Calculated properties

Compound & Space group & Functional & Remark & Result & experimental value \\
\hline
Tl₂Sn₂S₅ & C2/c, #15 & PBE & - & net spin moment 0.00 μ_B/atom & - \\
ullmannite-type IrSbSe & - & r²SCAN & - & density ρ 10.80 g cm⁻³; E_coh per atom 4.61 eV/atom & density = 11.04 g/cm³ (pyrite type, 298 K, ordered, X-ray density) \\
BaMnAs2 & Imm2 & r²SCAN & - & net spin moment 0.00 μ_B/atom & - \\
wurtz-stannite Li₂CdSnS₄ & - & HSE06 & - & theoretical electronic band gap 3.09 eV & band gap = 3.26 eV (powder, diffuse reflectance) \\
Na₃MnGaO₃F₂ & P3m1, #156 & r²SCAN+U & - & net spin moment 0.00 μ_B/atom & - \\
Ac2Cu2O5 & Cmcm & r²SCAN & - & formation enthalpy -2.35 eV/atom & - \\
V₃CN & Fddd, #70 & r²SCAN & - & formation enthalpy -0.87 eV/atom & - \\
K₂UTcO₆ & Fm3̄m, #225 & HSE06 & - & mean atomic volume 13.5 Å^3/atom & - \\
LiFeF3 & P-1 & PBE & - & mean atomic volume 11.1 Å^3/atom & - \\
Cs₂TiTe₃ & C2/m, #12 & PBE & - & formation enthalpy -0.96 eV/atom & - \\
FeCo₂ & Pnma, #62 & PBE & - & density ρ 8.49 g cm⁻³; decomposition energy (negative if stable) 49 meV atom⁻¹; E_coh per atom 4.98 eV/atom; Fermi-level density of states 1.08 per eV per atom & - \\
CsAu & P6̄2m, #189 & r²SCAN & - & theoretical electronic band gap 1.12 eV & CsAu (CsCl type, Pm-3m): optical gap = 2.6 eV (298 K) \\
Ac₂FeAlO₆ & Cmmm, #65 & r²SCAN+U & - & formation enthalpy -3.26 eV/atom & - \\
Na₂NiPdF₆ & P2₁/c, #14 & r²SCAN+U & - & net spin moment 0.00 μ_B/atom & - \\
K₂Si₅S₁₁ & P1, #1 & r²SCAN+rVV10 & - & mean atomic volume 24.0 Å^3/atom & - \\
AlOCl & Pca2₁, #29 & HSE06+D3 & - & formation enthalpy -2.52 eV/atom & AlOCl (orthorhombic): formation enthalpy = -793.3 kJ/mol (298 K) \\
NaLiSi₂O₅ & C222₁, #20 & r²SCAN & - & density ρ 2.59 g cm⁻³; decomposition energy (negative if stable) 47 meV atom⁻¹; E_coh per atom 5.64 eV/atom & - \\
Rb₄Na₂Pd₃H₆ & I4/mmm, #139 & r²SCAN & - & mean atomic volume 20.7 Å^3/atom & - \\
ordered Sr₀.₂₅Ca₀.₇₅Se & P3m1, #156 & PBE & - & density ρ 3.79 g cm⁻³; decomposition energy (negative if stable) 84 meV atom⁻¹; E_coh per atom 4.19 eV/atom & - \\
MgMnCl₄ & Fdd2, #43 & r²SCAN+U & - & maximum altermagnetic spin splitting 0.40 eV; average AM spin splitting 0.061 eV; energy of the lowest non-altermagnetic order relative to the lowest altermagnetic order 2.8 meV per magnetic atom & - \\
LiPbBr3 & R3c & r²SCAN & - & theoretical electronic band gap 3.82 eV & - \\
Sc2Ni3CuSi4 & P-4m2 & r²SCAN & - & mean atomic volume 13.9 Å^3/atom & - \\
PrRh₆B₂C & I4/mmm, #139 & r²SCAN+rVV10 & 4f moments left out & net spin moment 0.00 μ_B/atom & - \\
CrFeGe₂ & P2₁, #4 & r²SCAN & - & mean atomic volume 13.5 Å^3/atom & - \\